Calculated properties

Crystal & Space group & System & measured & Functional & Remark & Highest optical phonon frequency at Γ [cm-1] \\
\hline
NaCdSb & P63/mmc & - & - & GGA-PBEsol & without LO-TO splitting & 174 \\
delafossite AgInO2 & R-3m & +2.4% uniaxial strain along [1-100] & unstrained AgInO2 (3-layer polytype, R-3m): highest zone-centre phonon = 614 cm⁻¹ (powder, Raman) & r²SCAN & without LO-TO splitting & 607 \\
Ag1 Cs1 Te1 & P4/nmm & - & - & PET-OMAD-S (machine-learned potential) & without LO-TO splitting & 114 \\
S1 Se1 Te2 Zr2 & P3m1 & under uniaxial strain of +0.5% in the [11$\bar{2}$0] direction & - & r²SCAN+D3(BJ) & without LO-TO splitting & 289 \\
Ge3 Si6 Sn1 & Imm2 & (100) plane strained biaxially by +3% & - & GGA-PBEsol & without LO-TO splitting & 450 \\
wurtzite indium(III) phosphide & P6$_{3}$mc & under uniaxial strain of -1.6% in the [11$\bar{2}$0] direction & unstrained InP (zincblende, F-43m): highest zone-centre phonon = 308.2 cm⁻¹ (4.2 K, quoted from earlier work) & HSE06 & without LO-TO splitting & 338 \\
Hg1 O4 Rh2 & Fd$\bar{3}$m & - & - & r²SCAN & without LO-TO splitting & 603 \\
TaWNb2S8 & P3m1 & - & - & r²SCAN+D3(BJ) & without LO-TO splitting & 420 \\
AlGa3Se4Te2 & Cm & - & - & r²SCAN & without LO-TO splitting & 394 \\
N5 Ti4 & I4/m & - & - & MACE-MPA-0 (machine-learned potential) & without LO-TO splitting & 590 \\
Mg2BeHgZn2Te6 & C2 & - & - & GGA-PBEsol & without LO-TO splitting & 438 \\
Ga1 Ge1 Sb1 & P$\bar{3}$m1 & - & - & HSE06 & without LO-TO splitting & 256 \\